Simulation summary

Q: What does DFT (PBE) give for Cs2TiF6 (P-3m1, #164)?
A: The bulk elastic modulus is 18 GPa.

Q: What does DFT (PBEsol) give for Si4GeC2Sn (Pm, #6) (+1.5% biaxial strain parallel to (100))?
A: The volume is 16.4 Å³/atom.

Q: What does DFT-LDA give for CuCo2GaO4 (C2/m, #12) (+0.8% biaxial strain parallel to (100))?
A: The density of electronic states g(E) within roughly 0.2 eV on either side of the Fermi level is 0.304 states/eV per atom, the E(ε) − E(0) is 1.023 meV per atom and the average in-plane normal stress (+ tensile, − compressive) is 2.413 GPa.

Task: estimate the DFT (PBEsol) result for Ga5C3N (P6_3mc, #186).
Answer: volume 12.1 Å³/atom

Task: estimate the DFT (PBEsol) result for thortveitite-type In2Ge2O7 (C2/m) (at 10 GPa).
Answer: longest Ge bond length in the first coordination shell 1.747 angstrom and change in cell volume -6.731 %

Q: What does PET-OMAD-S (machine-learned potential) give for Hg3STe2 (P3m1, #156) (uniaxial strain ε = -0.75% along [0001])?
A: The lowest Γ-point phonon frequency excluding acoustic modes (imaginary reported as negative) is 12.66 cm^-1.

Q: What does SevenNet-0 (machine-learned potential) give for B1 NaBr?
A: The volume is 27.4 Å³/atom.
Measurements on NaBr (Fm-3m) find a volume of 26.65 Å³/atom (305 K, diffraction).

Task: estimate the DFT-LDA result for MnRh3B2C2 (P-6m2, #187) (uniaxial strain ε = -2.4% along [0001]).
Answer: lattice parameter along the a axis 3.197 angstrom, unit-cell edge length c 8.372 angstrom, density ρ 9.170 g/cm³, mean nearest-neighbour distance 1.961 angstrom, smallest first-neighbour distance of carbon 1.523 angstrom and longest C bond length in the first coordination shell 1.523 angstrom

Q: What does DFT (PBEsol) give for ZnHgSeTe (P3m1)?
A: The volume is 28.3 Å³/atom.

Q: What does DFT (PBE) give for HfZr2Ta3N6 (Pmm2, #25) (+1% biaxial strain parallel to (010))?
A: The density of electronic states g(E) within roughly 0.4 eV on either side of the Fermi level is 0.365 states/eV per atom, the E(ε) − E(0) is 4.371 meV per atom and the average in-plane normal stress (+ tensile, − compressive) is 5.877 GPa.

Task: estimate the DFT (PBE) result for KCr3O8 (C2/m, #12) (ferromagnetic order).
Answer: total magnetic moment per atom 0.25 μ_B/atom

Task: estimate the SevenNet-0 (machine-learned potential) result for Li3In2 (P-3m1).
Answer: volume 20.0 Å³/atom
As measured, Li3In2 (R-3m) has a volume of 19.18 Å³/atom (diffraction).